First-principles data

With HSE06, we obtain for NiAs-type AuSn (uniaxial strain ∥ [0001]: -1%) a volume of 22.9 Å³ per atom. When unstrained AuSn (P63/mmc) is measured, the volume is 22.35 Å³/atom (diffraction).
Calculations on CuNi2Co3 [#123] with MACE-MPA-0 (machine-learned potential) yield a bulk modulus of 205 GPa.
Calculations on Mg5CdPt4Au2 [#139] with r2SCAN+SOC yield a volume of 16.3 Å³ per atom.
Calculations on CrAu4 [#87] with PBEsol (remark: not the ground state; without LO-TO splitting) yield a highest zone-center phonon of 185 cm⁻¹.
Calculations on ordered Sr0.5Ca0.5S2 [#13] with DD-r2SCANH yield a computed band gap of 3.25 eV.
With r2SCAN, we obtain for Na2CaSnBr6 [R3] a static dielectric constant of 11.0.
With HSE06, we obtain for Y3InN [#221] (+0.75% isotropic strain within the (001) plane) a density of states within about 0.2 eV of the Fermi level of 0.357 states/eV per atom, an energy relative to the unstrained cell of 1.586 meV/atom and a mean in-plane stress, positive in tension of 1.505 GPa.
Calculations on AlB2 (aluminium diboride) [#191] (uniaxial ε_[11-20] = +2.4%, ε_⊥ = 0) with LDA yield a lowest optical phonon at the zone centre (negative if imaginary) of 273.2 cm⁻¹.
Calculations on Y2ZrTaAs2 [#71] with LDA yield a volume of 20.1 Å³ per atom.
With r2SCAN, we obtain for MgPb2SnS4 [#12] (remark: without LO-TO splitting) a highest zone-center phonon of 252 cm⁻¹.
With LDA, we obtain for 4H-stannic sulfide a lowest optical phonon at the zone centre (negative if imaginary) of 32.63 cm⁻¹.
With r2SCAN, we obtain for Ca3CdO4 [#221] a formation energy of -2.74 eV per atom.
Calculations on CdGa4As4Te [R3m] with PET-OMat-S+D3(BJ) (machine-learned potential) yield an elastic constant C44 of 21.64 GPa, a Poisson's ratio (Hill average) of 0.291, a longitudinal speed of sound in a polycrystal of 4.190 km/s, a transverse speed of sound in a polycrystal of 2.275 km/s and an elastic Debye temperature of 258.6 K.
With MACE-MPA-0 (machine-learned potential), we obtain for TiRuNi2 [P4/mmm] a formation energy of -0.37 eV per atom.
Calculations on ZrPtGe [#186] with HSEsol yield a density of states within about 0.2 eV of the Fermi level of 0.197 states/eV per atom.
Calculations on LiSc2NbO6 [R3] with r2SCAN yield a static dielectric constant of 19.6.